Calculated properties

When Pb$_{2}$SSe (R$\bar{3}$m, #166) is calculated with HSE06@PBE, the computed band gap E$_{g}$ is 0.81 eV. As measured, PbS0.5Se0.5 (alloy, Fm-3m) has a band gap of 0.33 eV (300 K).
When the (1 1 0) surface plane of thorite (ThSiO$_{4}$) (5.0 Å film) is calculated with DFT-HSE06, the computed band gap E$_{g}$ is 5.35 eV.
When BaNi$_{2}$PAs(1 0 0) (I4mm, #107) (4.0 Å film) is calculated with DFT-PBEsol, the E$_{surf}$ is 0.85 J/m^2.
When B replacing C ($\mathrm{B_{C}}$) (next to 2 Hf and 4 Ta) in HfTaC$_{2}$ (P4/mmm, #123) (1 in 16) is calculated with PET-OMat-S (machine-learned potential), the substitution energy is 0.25 eV.
We ran DFT-PBEsol on In2Te5 (I4/m) and found that its B$_{0}$ is 20 GPa.
When Y replacing Ba ($\mathrm{Y_{Ba}}$) in HgBa$_{2}$CuO$_{4}$ (P4/mmm, #123) (1 in 8) is calculated with DFT-PBEsol, the cell length a is 3.859 Å, the cell parameter along the c axis is 9.328 Å, the ⟨d⟩ from the doped site to its 8 NNs is 2.453 Å and the atomic volume change ΔΩ/Ω$_{0}$ is -2.836 %.
When MgZnO$_{2}$(0 1 0) (Pmc2$_{1}$, #26) (5.6 Å film) is calculated with DFT-PBEsol, the E$_{surf}$ is 1.24 J/m^2.
When a neutral interstitial Cu atom ($\mathrm{Cu_{i}}$) in c-Si (32-atom cell) is calculated with DFT-r2SCAN (remark: doubtful), the M$_{tot}$ per cell is 0.400 μ_B and the maximum site-projected spin moment is 0.036 μ_B.
We ran DFT-PBE on InGa$_{2}$Al$_{3}$P$_{6}$ (P31m, #157) and found that its cell length a is 6.816 Å and its cell parameter along the c axis is 6.463 Å.
When a sheet of In3GaSe4 (Pm) (2 layers) is calculated with optB88-vdW, the cleavage energy is 0.29 J/m^2.
When Rh replacing Fe ($\mathrm{Rh_{Fe}}$) in loellingite FeAs$_{2}$ (1 in 8) is calculated with DFT-PBEsol, the cell length a is 5.261 Å, the cell parameter along the b axis is 5.935 Å, the cell parameter along the c axis is 2.872 Å, the ⟨d⟩ from the doped site to its 6 NNs is 2.436 Å and the atomic volume change ΔΩ/Ω$_{0}$ is 1.955 %.
We ran SevenNet-l3i5 (machine-learned potential) on In$_{2}$PSb (R3m, #160) and found that its formation energy per atom is -0.13 eV per atom.
When Hf replacing Ti ($\mathrm{Hf_{Ti}}$) in A15 Ti$_{3}$Au (4.17% Hf) is calculated with DFT-r2SCAN, the N(E) within ~0.4 eV of E$_{F}$ is 1.000 states/eV per atom.
When Zn$_{4}$TeS$_{3}$ (P$\bar{4}$3m, #215) is calculated with DFT-PBEsol (remark: doubtful), the total (electronic + ionic) dielectric constant is 10.1.
When AlGa$_{3}$N$_{4}$(0 1 0) (Cm, #8) (7.9 Å film) is calculated with HSEsol, the electron affinity (EA) is 3.41 eV.
We ran DFT-r2SCAN on a neutral In vacancy in Zr2InC MAX phase (P63/mmc) (32-atom cell) and found that its N(E) within ~0.4 eV of E$_{F}$ is 0.365 states/eV per atom.